compound; space group; case; theory; remark; result; lab value
Bi2ZrCa; R-3m; +1.2% [1-100] uniaxial strain; HSE06 hybrid DFT; -; "density of states within about 0.2 eV of the Fermi level 0.181 states/eV per atom; mean Fermi velocity 6.340 10⁵ m/s; energy relative to the unstrained cell 0.712 meV/atom; uniaxial stress, positive in tension 0.685 GPa"; -
RbCs2SbF6; Fm-3m; -; DFT-LDA; -; volume 21 Å³ per atom; -
ZrSrO3; R-3c; -; rigid-ion Morse (force field); -; volume 14 Å³ per atom; ZrSrO3 (Pnma): volume = 13.79 Å³/atom (diffraction)
Al4Se3SCl4; P3m1; -; DFT-LDA; doubtful; hole mass (harmonic mean over directions) 1.037 m_e; -